DFT results

PBE run on CsFeWO5 [C2221] finished: calculated E_gap = 1.3 eV
an optimally tuned hybrid with spin-orbit coupling run on YAgTe2 [R-3m] finished: calculated E_gap = 1.4 eV
DD-r2SCANH with spin-orbit coupling run on KNaCd3O4 [Cm] finished: calculated E_gap = 2.4 eV
r2SCAN+rVV10 run on La2PBr2 [R-3m] finished: calculated E_gap = 0.0 eV
r2SCAN run on KNa2BO3 [Pmmn] finished: calculated E_gap = 3.4 eV
r2SCAN run on Fe5CoPd2 [R-3m] finished: calculated E_gap = 0.0 eV
HSE06 run on Li2PbGeI6 [P-1] finished: calculated E_gap = 2.5 eV
HSE06 run on BOF [Pnma] finished: calculated E_gap = 8.9 eV
HSEsol run on Cs2AgSb [Cmcm] finished: calculated E_gap = 1.3 eV
HSE06+D3 run on AgBiOSe [P4/nmm] finished: calculated E_gap = 1.1 eV; vs measured: band gap = 0.95 eV (powder, diffuse reflectance)
HSE06 run on Rb2NaMnF6 [I4/mmm] finished: calculated E_gap = 3.6 eV
DD-RSH-CAM with spin-orbit coupling run on LiCuAl2Se4 [I-4] finished: calculated E_gap = 3.8 eV
r2SCANh run on K3Li(NO3)4 [R3m], treated as non-magnetic finished: calculated E_gap = 4.6 eV
DD-r2SCANH with spin-orbit coupling run on CsLiBeTe2 [Cmme] finished: calculated E_gap = 3.4 eV
r2SCAN run on manganese ditelluride (MnTe2) [Fd-3m] finished: calculated E_gap = 0.0 eV
GW (G₀W₀@r2SCAN) run on lithium metaborate dihydrate (LiH4BO4) [I-4] finished: calculated E_gap = 9.2 eV
r2SCAN run on KCaO6(O2) [I-4c2] finished: calculated E_gap = 1.3 eV
HSE06 run on Rh2Ge3Se3 [R-3] finished: calculated E_gap = 0.0 eV
r2SCAN+U run on chromium oxide trifluoride (CrOF3) [Cm] finished: calculated E_gap = 0.4 eV
HSE06 run on BaSrThO4 [Cmc21] finished: calculated E_gap = 4.3 eV
LDA run on RbNa2ScF6 [R3c] finished: calculated E_gap = 6.6 eV
HSE06 run on CuPt-ordered InGaP2 [R3m] finished: calculated E_gap = 1.5 eV; vs measured: band gap = 1.85 eV (CuPt-ordered, 298 K, ordered alloy, smallest gap observed)
an optimally tuned hybrid with spin-orbit coupling run on Cs2RbLuCl6 [Fm-3m] finished: calculated E_gap = 8.6 eV
r2SCAN run on Mn3PbN [Pm-3m] finished: calculated E_gap = 0.0 eV
HSE06 run on Zn2GaAsTe2 [Pmn21] finished: calculated E_gap = 1.6 eV
an optimally tuned hybrid with spin-orbit coupling run on defect chalcopyrite zinc thiogallate finished: calculated E_gap = 4.2 eV
r2SCAN+U run on Mn2FeO6 [P1] finished: calculated E_gap = 0.8 eV
r2SCAN run on Sr2AgZn2P3 [P63/mmc] finished: calculated E_gap = 0.0 eV
HSE06 run on Ba2YCuS4 [C2/m] finished: calculated E_gap = 1.7 eV
HSE06 run on cubic CaSiO3 perovskite [Pm-3m] finished: calculated E_gap = 5.8 eV
HSE06 run on monoclinic ruthenium tetraphosphide finished: calculated E_gap = 1.5 eV; vs measured: band gap = 0.38 eV (r, CdP4 type, powder, 300 to 500 K, thermal gap, twice the resistivity activation energy, resistivity vs temperature)
HSE06 run on NaCuO [I4/mmm] finished: calculated E_gap = 2.7 eV